DFT results

TeO3 [R-3c] was studied in DFT-HSE06, where its computed band gap Eg equals 3.00 eV. Measurements on TeO3 (R-3c) find an optical gap of 3.1 eV (at an unstated temperature, by diffuse reflectance).
Within PBEsol+SOC, Nb5Fe [P4/mmm] is found to have a magnetic moment per atom of 0.08 μB per atom.
Ba2ScNbO6 [C2/m] (same cell size and shape as Sr2ScNbO6) was studied in DFT-PBEsol, where its computed minimum direct energy gap equals 2.836 eV.
half-Heusler MgCuSn was studied in DFT-HSE06, where its computed band gap Eg equals 0.00 eV.
Within B3LYP, wolframite-type GaTaO4 [P2/c] (-2.4% biaxial strain in the (001) plane) is found to have a frequency of the lowest Γ-point optical mode (negative values denote imaginary frequencies) of 117.5 cm-1.
AuPd2Zn [I4/mmm] was studied in DFT-PBEsol, where its bulk resistivity × MFP, directional mean equals 11.81 10⁻¹⁶ Ω m², its basal-plane ρλ equals 14.19 10⁻¹⁶ Ω m², its (ρλ)_c equals 8.855 10⁻¹⁶ Ω m², its Voigt-Reuss-Hill Poisson ratio ν_VRH equals 0.390, its longitudinal wave velocity of the polycrystalline aggregate equals 4.177 km s⁻¹ and its speed of sound (shear waves, polycrystal) equals 1.775 km s⁻¹.
Within DFT-r2SCAN, PtTe2 [P-3m1] (+2.25% shear strain between [1-100] and [11-20]) (remark: without LO-TO splitting) is found to have a highest optical phonon frequency at Γ of 171 cm-1.
Within TASK, CdIn2SnN4 [I-42m] (remark: doubtful: the gap is so narrow that the bands may be inverted) is found to have an electron band mass of 0.04 m0.
TaRh [P4/mmm] (same cell size and shape as TaPt) was studied in DFT-r2SCAN, where its mean density of states in a window of roughly ±0.2 eV centred on EF equals 0.797 states/eV per atom and its average vF equals 6.453 10⁵ m/s.
RbNaSe [P4/nmm] was studied in DFT-HSE06, where its lattice parameter a equals 4.878 angstrom, its length of lattice vector c equals 7.884 angstrom, its theoretical density equals 3.318 g/cc and its average nearest-neighbor distance equals 3.125 angstrom.
Within DFT-HSE06, wurtzite ZnSe [P63mc] (remark: doubtful: it includes the strain energy of another functional's geometry) is found to have an energy relative to zinc blende of 3.34 meV per atom.
Within PET-OMat-S (machine-learned potential), Al2Se2Te [I41md] (at 2 GPa) is found to have an average lattice thermal conductivity at 300 K of 2.527 W/mK, a lattice contribution to the thermal conductivity normal to the c axis at 300 K of 2.425 W/mK, a phonon thermal conductivity along the c-axis at 300 K of 2.730 W/mK and an average lattice thermal conductivity of the isotopically pure crystal at 300 K of 2.571 W/mK.
Within DFT-r2SCAN, Pb4CdSTe4 [R-3m] (remark: without LO-TO splitting) is found to have a highest optical phonon frequency at Γ of 188 cm-1.
Within DFT-r2SCAN, Ti2AgAl8 [P4/mmm] is found to have a theoretical density of 3.852 g/cc, an average nearest-neighbor distance of 2.721 angstrom, a lattice parameter a of 3.925 angstrom, a length of lattice vector c of 11.74 angstrom and a mean Ag-site bond distance (CN = 8) of 2.679 angstrom.
HgP2 [Pna21] was studied in mBJ, where its computed band gap Eg equals 1.77 eV.
AgAuIn4 [P4/mmm] was studied in OFR2 (remark: doubtful: it includes the strain energy of another functional's geometry), where its AuIn2–AgIn2 mixing energy (Fm-3m endmembers as reference) equals 0.163 meV per atom.